Simulation summary

orthorhombic TaV2Ni6Zn3 (Cmmm) by PET-OMat-S (machine-learned potential) => volume per atom 12.4 A^3/atom
Mg4Zn3CdS8 (C2) by DFT (PBEsol) => volume per atom 21.5 A^3/atom
SnHg4SeTe4 (Imm2) by optB88-vdW => volume per atom 36.0 A^3/atom
monoclinic BaCaZnSe3 (P21/m) by MACE-MPA-0 (machine-learned potential) => volume per atom 28.3 A^3/atom
orthorhombic HfAl2Ta6C6 (Immm) by PET-MAD-S 1.6 (machine-learned potential) => volume per atom 12.8 A^3/atom
monoclinic Cd4AtI7 (Cm) by r²SCAN+rVV10 => volume per atom 36.2 A^3/atom
C18H8S4 (P21/c) by HSE06+D3 => volume per atom 12.1 A^3/atom; vs experiment: volume 11.50 Å³/atom (296 K, diffraction)
cubic Rb3CoH6 (Fm-3m), +2.4% (111) biaxial strain by DFT (PBEsol) => volume per atom 15.4 A^3/atom
trigonal RaAs2O6 (P-31m), uniaxial strain ∥ [1-100]: +0.8% by r2SCAN meta-GGA => volume per atom 14.1 A^3/atom
L12 VPt3 by vdW-DF-C09 => volume per atom 14.6 A^3/atom; vs experiment: volume 14.49 Å³/atom (diffraction)
orthorhombic Ti5Al6 (Cmmm) by DFT (PBEsol) => volume per atom 16.0 A^3/atom
monoclinic Au8InSn2 (C2/m), -0.75% (001) biaxial strain by DFT (PBEsol) => volume per atom 18.5 A^3/atom
tetragonal RuCo3Al4 (P4/mmm) by MS-B86bl => volume per atom 11.9 A^3/atom
tetragonal FePdAl2 (P4/mmm) by DFT (PBEsol) => volume per atom 12.6 A^3/atom
cubic K2LaRuO6 (Fm-3m) by BEEF-vdW => volume per atom 15.9 A^3/atom
trigonal NdAlSi2 (P-3m1), +1.6% (0001) biaxial strain by MACE-MPA-0 (machine-learned potential) => volume per atom 21.1 A^3/atom